Simulation summary

Q: What does r²SCAN give for Mg2La3In [Cmmm]?
A: The density of states within about 0.2 eV of the Fermi energy is 1.027 states/eV per atom, the direction-averaged Drude plasma frequency is 2.625 eV and the direction-averaged resistivity scaling figure of merit (ρ<sub>0λ</sub>) is 22.81 10⁻¹⁶ Ω m².

Task: estimate the r²SCAN result for ScCu<sub>4</sub>Au [F-43m, cubic] (on the lattice of ScNi4Au) (remark: without LO-TO splitting).
Answer: highest phonon wavenumber at q = 0 (without LO–TO splitting) 371 cm-1

Task: estimate the HSE result for CaTlN [P4/nmm, tetragonal].
Answer: density of states within about 0.2 eV of the Fermi energy 0.106 states/eV per atom

Task: estimate the CAM-B3LYP result for CaSnO3 [R-3] (-2% uniaxial strain along [11-20]).
Answer: computed band gap E<sub>g</sub> 8.02 eV
Experiment gives unstrained CaSnO3 (R-3) a band gap of 4.4 eV (powder, optical absorption).